First-principles data

DFT-PBEsol gives Fe$_2$TaTi (Fm$\bar{3}$m) a net spin moment of 0.2 μB per atom.
PET-OMAD-S (machine-learned potential) gives NbW3 (P2/m) a formation energy from the elements of 0.0 eV atom⁻¹.
DFT-PBE predicts that CHfNTi (R3m) (remark: doubtful: it includes the strain energy of another functional's geometry) has a formation energy from the elements of -1.3 eV atom⁻¹.
DFT-PBE gives BiGe$_2$Sb$_3$Se$_8$ (C222) (remark: doubtful: it includes the strain energy of another functional's geometry) a formation energy from the elements of -0.1 eV atom⁻¹.
DFT-PBEsol gives ordered Ta$_{0.25}$Nb$_{0.75}$P (C2) (under uniaxial strain of -0.5% in the [100] direction) a volume per atom of 15 Å^3/atom.
DFT-PBE gives O$_7$Sb$_2$Sn$_2$ (P2$_1$/c) a directional harmonic mean hole mass ⟨1/m$_h$*⟩⁻¹ of 2.848 m0.
SCAN predicts that HfO$_3$Zn (R3c) (remark: doubtful: it includes the strain energy of another functional's geometry) has a formation energy from the elements of -2.9 eV atom⁻¹.
DFT-PBE predicts that CdMgO$_4$Zn$_2$ (Amm2) (biaxially strained by +1.2% in the (001) plane) has a lattice parameter a of 3.395 angstrom, a cell length b of 8.090 angstrom, a c-axis length of 8.272 angstrom, a ρ of 4.846 g/cm3, an average nearest-neighbor distance ⟨d$_{NN}$⟩ of 2.022 angstrom and a d$_{min}$(O–first shell) of 1.998 angstrom.
DFT-PBE predicts that PtNiCu2 (C2/m) (+1.5% biaxial strain in the (010) plane) has a volume per atom of 13 Å^3/atom.
DFT (LDA) gives C$_8$PbSi$_7$ (P3m1) (pressure: 16 GPa) a volume per atom of 10 Å^3/atom.
PET-OMat-S (machine-learned potential) predicts that CoFe$_4$Pd (Pm) has a formation energy from the elements of 0.0 eV atom⁻¹.
When unstrained CSi (3C, F-43m) is measured, the band gap is 2.36 eV (298 K). GW (G0W0 from PBE) predicts that 3C-CSi (biaxially strained by +3% in the (110) plane) has a theoretical band gap of 1.9 eV.
DFT-PBE gives I$_6$LiNa$_2$Sb (P4/m) a volume per atom of 40 Å^3/atom.
HSE06@PBE predicts that ordered Ga$_{0.5}$Al$_{0.5}$N (P3m1) (biaxially strained by -2.4% in the (0001) plane) has a theoretical minimum direct band gap of 3.954 eV.
DFT (LDA) predicts that AsIn$_6$P$_5$ (C222) (biaxially strained by -0.8% in the (001) plane) (remark: doubtful: the gap is so narrow that the bands may be crossed or inverted) has a theoretical minimum direct band gap of 0.082 eV.
LAK gives GeGa4Te7 (P-3m1) a N(E) within ~0.4 eV of E$_F$ of 0.370 states/eV per atom.
SCAN predicts that Na$_5$RbS$_6$ (Amm2) (biaxially strained by -1.5% in the (010) plane) has a theoretical minimum direct band gap of 2.170 eV.
PET-MAD-S 1.6 (machine-learned potential) predicts that AlN$_2$Ti (R3m) has a single-crystal elastic constant C44 of 90.01 GPa, a Poisson's ratio ν$_H$ in the Hill approximation of 0.276, an aggregate compressional wave velocity V$_P$ of 9.369 km/s, a v$_t$ (polycrystal) of 5.215 km/s and a Debye temperature derived from elastic moduli of 770.9 K.
DFT-PBE gives C$_2$Ti$_3$ (R3m) (biaxially strained by +3% in the (0001) plane) a N(E) within ~0.2 eV of E$_F$ of 0.454 states/eV per atom, an energy relative to the unstrained structure of 27.18 meV atom⁻¹ and a half-trace of the in-plane stress tensor (compression negative) of 11.56 GPa.
r2SCAN+D3(BJ) predicts that Bi2As4SeTe8 (Cm) (on the lattice of Bi2Sb4SeTe8) has an average nearest-neighbor distance ⟨d$_{NN}$⟩ of 2.839 angstrom and a ⟨d⟩ from the As site to its 6 NNs of 2.967 angstrom.
PET-OMat-S (machine-learned potential) gives WMoAl10 (P312) (+1.5% uniaxial strain along [1-100]) an energy relative to the unstrained structure of 2.266 meV atom⁻¹ and a tension-positive uniaxial stress of 3.165 GPa.
DFT-PBEsol predicts that AlO$_8$ScTa$_2$ (P2) has a m$_e$* of 1.82 m0.
DFT-PBE predicts that AlInN$_4$Sc$_2$ (Cmmm) (under uniaxial strain of -1% in the [100] direction) has a theoretical band gap of 0.9 eV.
DFT-PBE gives BiLi$_2$O$_6$Sb (R3) (with the lattice vectors of Li$_2$BiAsO$_6$) a m$_e$* of 0.46 m0.
PET-OMat-S (machine-learned potential) gives InGaN2 (P-4m2) a volume per atom of 14 Å^3/atom.
As measured, ClHg (I4/mmm) has a highest zone-centre phonon of 270 cm⁻¹ (A1g symmetric Hg-Cl stretch, Raman). PBEsol+D3(BJ) predicts that calomel (ClHg) (remark: doubtful: it relaxed to a cell whose proportions differ from the given one's by over 8%; without LO-TO splitting) has a maximum zone-center phonon frequency (no LO-TO splitting) of 268 cm⁻¹.
As measured, unstrained BaZrO3 (Pm-3m) has a volume of 14.73 Å³/atom (diffraction). DFT-PBE predicts that cubic BaZrO3 (Pm-3m) (+2% biaxial strain in the (110) plane) has a volume per atom of 16 Å^3/atom.
PET-OMat-S (machine-learned potential) predicts that AgAuLa$_2$Sb$_4$ (P$\bar{4}$m2) has a single-crystal elastic constant C44 of 35.17 GPa.
rev-vdW-DF2 gives Al$_2$As$_4$BIn (Pm) (under uniaxial strain of -1.6% in the [100] direction) a directional harmonic mean hole mass ⟨1/m$_h$*⟩⁻¹ of 0.174 m0.
Measurements on GaInS3 (P61) find a band gap of 2.73 eV (imaging spectroscopic ellipsometry). DFT-PBE gives GaInS$_3$ (R3c) (remark: doubtful: the gap is so narrow that the bands may be crossed or inverted) a theoretical band gap of 0.1 eV.
DFT (LDA) gives ordered Sn$_{0.25}$Ge$_{0.75}$ (P$\bar{4}$m2) a volume per atom of 25 Å^3/atom.
Experiment gives NdFeO3 (Pnma) at ambient pressure an ordered moment of 4.57 μB (for Fe, 43 K). DFT-PBEsol predicts that NdFeO3 (Pm-3m) (at 5 GPa) (remark: not the ground state) has a N(E) within ~0.2 eV of E$_F$ of 1.660 states/eV per atom, an electron spin polarization in an energy window around E$_F$ of 57.65 % and a maximum local spin moment of 3.001 Bohr magnetons.